r2SCAN run on K1 Nb1 S2 [P6₃/mmc] finished: lowest optical-branch frequency at the BZ center (negative for an imaginary mode) = 53.12 cm^-1, average κL at 300 K = 12.49 W/mK, κph(300 K) perpendicular to the c axis = 15.74 W/mK, c-axis lattice thermal conductivity at 300 K = 5.976 W/mK, average lattice thermal conductivity of the isotopically pure crystal at 300 K = 12.78 W/mK
r2SCAN run on BaLaPd2 [P4/mmm] finished: E_form = -0.71 eV/atom
HSE06+D3(BJ) run on ZrTiSnS6 [Cm] finished: theoretical Eg = 1.06 eV
r2SCAN run on Au1 Br1 Rb2 [Cmcm] finished: cell volume per atom = 39.2 Å³/atom
LDA run on Au1 Ni1 Pb2 [P3̄m1], (101̄0) biaxial strain, ε = -2.4% finished: cell volume per atom = 20.3 Å³/atom
PBEsol run on zinc(II) selenide (ZnSe) [P6₃/mmc] (remark: without LO-TO splitting) finished: highest phonon wavenumber at q = 0 (without LO–TO splitting) = 192 cm^-1; vs lab value: ZnSe (zincblende, F-43m): highest zone-centre phonon = 207 cm⁻¹ (Raman scattering)
PBEsol run on Ti1 W3 [Immm], at the lattice parameters of TiCr₃ finished: average DOS within approximately ±0.2 eV of the Fermi level = 0.476 states/eV per atom, average Fermi velocity = 7.385 10⁵ m/s
r2SCAN run on GaAlN2 [R-3m] finished: lowest optical-branch frequency at the BZ center (negative for an imaginary mode) = 191.4 cm^-1, average κL at 300 K = 20.92 W/mK, c-axis lattice thermal conductivity at 300 K = 21.55 W/mK, average lattice thermal conductivity of the isotopically pure crystal at 300 K = 21.09 W/mK
mBEEF run on Rh2In2Sn [P-3m1], +3% biaxial strain in the (0001) plane finished: average DOS within approximately ±0.2 eV of the Fermi level = 0.461 states/eV per atom, E_strained − E_unstrained = 28.05 meV atom⁻¹, avg. in-plane stress (+ = tension) = 7.572 GPa
LDA run on In2 Mg2 O5 [R3m] finished: cell volume per atom = 12.8 Å³/atom
r²SCAN-L run on hexagonal FeGe [P6/mmm], -3% biaxial strain in the (10-10) plane finished: total magnetic moment per atom = 0.71 μ_B/atom; vs lab value: unstrained FeGe (cubic B20, P213): saturation moment per atom = 0.5 μB
PET-MAD-S 1.6 (machine-learned potential) run on ZrTiSi2 [Pmn21] (remark: without LO-TO splitting) finished: highest phonon wavenumber at q = 0 (without LO–TO splitting) = 419 cm^-1
r2SCAN run on Hg1 S1 Te3 Zn3 [Amm2] finished: hole eff. mass (directional harmonic avg.) = 0.172 mₑ
PBEsol run on B1 Ga1 Ta2 [R3m], at the lattice parameters of Ta₂GaC (remark: without LO-TO splitting) finished: highest phonon wavenumber at q = 0 (without LO–TO splitting) = 741 cm^-1
r2SCAN run on Al1 In1 O6 Sc2 [P2₁/c] finished: cell volume per atom = 10.6 Å³/atom
r2SCAN run on Br6 In1 Rb1 [P1] (remark: doubtful) finished: average electron effective mass = 2.47 mₑ